Calculated properties

KAlTiO4 [P63] by r2SCAN meta-GGA -> formation energy -3.05 eV per atom
Ti2SnS5 [P21/m] by r2SCAN meta-GGA -> electronic permittivity by r2SCAN 11.48
LaPtSb [F-43m] by r2SCAN meta-GGA -> volume 26.6 Å³ per atom
Ba2NiUO6 [Fm-3m] by r2SCAN meta-GGA -> volume 14.5 Å³ per atom
Rh2Sb [Fm-3m] by PBEsol, at 300 K with vibrations -> volume at 300 K with vibrations by PBEsol 17.81 Å³ per atom [experiment: Rh2Sb (Pnma): volume 15.89 Å³/atom (diffraction)]
YPaO4 [P4/mmm] by DD-r²SCANH with spin-orbit coupling -> excess of the least direct gap over the band gap by DD-r2SCANH 0.27 eV
VCoRhSi [F-43m] by r2SCAN meta-GGA -> density 8.09 g/cm³, energy above competing phases 71 meV/atom, cohesive energy 5.39 eV/atom, states at Fermi level 0.53 per eV per atom
chalcopyrite LiInSe2 [I-42d] by r²SCAN+rVV10 -> formation energy -1.03 eV per atom